Mg3FeGe2O8 in Pmc21 by HSE06, on the structure from r²SCAN+U => electronic dielectric constant 3.11
V4InAlC2 in P-6m2, hexagonal, (0001) facet by r2SCAN => work function φ 4.4 eV
Ag2HgSiS4 in I-42m, tetragonal by Meep, on r²SCAN+rVV10 with the gap of HSE06 => wire-grid polarizer extinction ratio at 248 nm 29.2 dB, WGP transmittance at 248 nm 45 %
Sr2PbO4-type Cd2SnO4 by HSE06 => calculated energy band gap 2.1 eV
MgTiIn2 in P4/mmm, tetragonal by r²SCAN+rVV10 => photon-energy span of the hyperbolic band 0.07 eV, CIELAB chroma C*ab 3, color coordinate L* 78, CIELAB a* -3, CIE 1976 colour parameter b* -1, minimum principal-axis plasma energy ħω_p,min 2.42 eV
Sr3AsP in Pnma, orthorhombic by G0W0 with spin-orbit coupling => calculated energy band gap 1.8 eV
TlAs3O8 in P-3, trigonal by HSE06 => calculated direct band gap 4.94 eV, bandgap calculated with spin–orbit coupling (SOC) 3.92 eV, ρ_calc 5.08 g cm⁻³, formation energy ΔEcp relative to the most competing phases -2 meV/atom
Ba5Bi2O2 in Ima2, orthorhombic, (101) facet by r2SCAN => specific surface energy 0.5 J/m^2
Lu2ZrO5 in Cmcm, orthorhombic, temperature: 300, grain: 20, mass of: Lu, mass: 27.0 by Boltzmann equation in r²SCAN, with Lu's mass set to 27 => κl,avg (300 K, BTE, r2SCAN, mass of one element modified) 13.32 W/(m·K), largest principal value of the r2SCAN BTE lattice thermal conductivity tensor at room temperature with the mass of one element artificially altered 15.50 W/(m·K), lowest directional κL at room temperature (r2SCAN, phonon BTE, mass of one element altered) 9.68 W/(m·K), r2SCAN-BTE phonon thermal conductivity anisotropy factor (highest/lowest direction) at room temperature after changing the atomic mass of one element 1.60, mean phonon thermal conductivity of the isotopically pure crystal at room temperature from the Boltzmann transport equation in r2SCAN, with the mass of one element altered 13.42 W/(m·K), mean relative phonon linewidth at room temperature (BTE, r2SCAN, one element's mass changed) 1.43 %
shirokshinite (KNaMg2Si4O10F2) by Boltzmann equation in r²SCAN => coherence fraction κC/(κP + κC) at room temperature from r2SCAN BTE calculations 9.62 %, ratio of largest to smallest principal lattice thermal conductivity at room temperature from the phonon Boltzmann equation at the r²SCAN level 12.67, minimum over directions of the lattice thermal conductivity κl at room temperature from r2SCAN Boltzmann transport 0.92 W/(m·K), average phonon linewidth-to-frequency ratio at room temperature from the Boltzmann transport equation with r2SCAN 1.81 %, average lattice thermal conductivity at room temperature from the Boltzmann transport equation with r2SCAN 8.02 W/(m·K), r2SCAN orientationally averaged lattice thermal conductivity κ_lat for 20 nm grains at room temperature 5.24 W/(m·K)
YNi2B2C in I4/mmm, tetragonal by PBEsol => compression modulus 200 GPa; vs observed: bulk modulus 200 GPa (298 K, compression under pressure)
Ni2PdSe2 in I4/mmm, tetragonal by r2SCAN => enthalpy of formation -0.3 eV/atom
AlVO4 in P3121, trigonal by r2SCAN => compression modulus 13 GPa
PuBi2 in Cmcm by r²SCAN+rVV10 => enthalpy of formation -0.6 eV/atom; vs observed: PuBi2 (phase not stated): formation enthalpy -126 kJ/mol (298 K)
Mg2Hg in Pnma, orthorhombic by Meep, on r²SCAN => wire-grid polarizer extinction ratio at 365 nm 24.6 dB, WGP transmittance at 365 nm 79 %
RhCu2Al7 in P4/mnc by r2SCAN => enthalpy of formation -0.4 eV/atom
Mg2SnGeN4 in Pc, temperature: 300, bands: hse06, carriers: electrons, doping: 19 by AMSET without the carriers' screening of phonons (r²SCAN's bands fitted to HSE06's, with spin-orbit coupling) => S (AMSET, ne = 10¹⁹ cm⁻³, T = 300 K) -109 μV K⁻¹, peak n-type thermoelectric power factor S²σ at room temperature from AMSET 4.2 μW/(cm K²), maximum n-type power factor along the best axis at room temperature (AMSET) 4.2 μW/(cm K²), ratio of the maximum n-type power factor along the best axis to the worst-axis power factor at the same carrier concentration (AMSET, 300 K) 1.0, maximum figure of merit zT under electron doping at room temperature using an assumed lattice thermal conductivity 0.12
SrHBr in P4/nmm, tetragonal by r²SCAN+rVV10 => ρ_calc 4.37 g cm⁻³, formation energy ΔEcp relative to the most competing phases -53 meV/atom, atomisation energy per atom 3.55 eV/atom; vs observed: density 4.22 g/cm³ (PbClF type, 298 K)
MgZrO3 in R3c, rhombohedral by PBE0 => calculated direct band gap 7.29 eV, ρ_calc 4.74 g cm⁻³, formation energy ΔEcp relative to the most competing phases 43 meV/atom
Cs2Li3GaO4 in Ibam, orthorhombic by r2SCAN => κL along a at room temperature (BTE, r2SCAN) 4.46 W/(m·K), lattice thermal conductivity along the b axis at room temperature (BTE, r2SCAN) 3.94 W/(m·K), r2SCAN BTE lattice thermal conductivity along c at room temperature 0.84 W/(m·K), r2SCAN BTE mean free path Λ50 at 50% thermal conductivity accumulation at room temperature 6.2 nm, isotopically pure average lattice thermal conductivity at room temperature (r2SCAN, BTE) 3.10 W/(m·K), four-phonon scattering fraction for heat-carrying modes at room temperature from the Boltzmann transport equation with r2SCAN 14.0 %
NbSeSCl2 in C2/m, monoclinic by HSE06 => calculated direct band gap 2.17 eV
AlSe in R3m, rhombohedral by HSE06 => calculated direct band gap 3.05 eV
ilmenite-type MnSnO3 by r²SCAN+DMFT at 600 K with no U on the anions, paramagnetic, at long wavelengths => DMFT refractive index n in the long-wavelength limit 2.123
Lu2O2S in P-3m1, trigonal by G0W0 with spin-orbit coupling => calculated energy band gap 4.7 eV; vs observed: optical gap 4.48 eV (at an unstated temperature, by diffuse reflectance, on a powder)
V3Sn in Cmcm, orthorhombic by r2SCAN => ρ_calc 7.20 g cm⁻³, formation energy ΔEcp relative to the most competing phases 52 meV/atom, atomisation energy per atom 4.41 eV/atom, electronic density of states at the Fermi level N(EF) 0.76 per eV per atom
NbWNi6 in Pmm2, orthorhombic by r2SCAN => RMS Fermi velocity vF,rms 2.90 10⁵ m/s, a-axis plasma frequency 2.89 eV, Drude plasma frequency for E ∥ b 4.24 eV, Drude plasma frequency for E ∥ c 2.36 eV
SrGe2O5 in Pbam by r2SCAN => electronic contribution to the dielectric constant from r2SCAN 3.71
Ag2FeSnS4 in I-4 by r²SCAN, from the elastic constants => polycrystalline longitudinal sound velocity 4.18 km s⁻¹, shear-wave speed in the polycrystal 1.85 km s⁻¹, elastic Debye temperature 216 K
Zr2Be2Tl in Cmmm, orthorhombic, (041) facet by r2SCAN => specific surface energy 1.9 J/m^2
Cd2GeSe4 in I-4, tetragonal by r²SCAN+rVV10 => shear modulus G 18 GPa, modulus of elasticity 47 GPa
chalcopyrite CuBSe2 in I-42d, tetragonal by r²SCAN+rVV10 => atomic volume 17 A^3/atom
Pd, (100) facet by r2SCAN => specific surface energy 1.8 J/m^2; vs observed: Pd (fcc, Fm-3m): mean surface energy 2.1 J/m²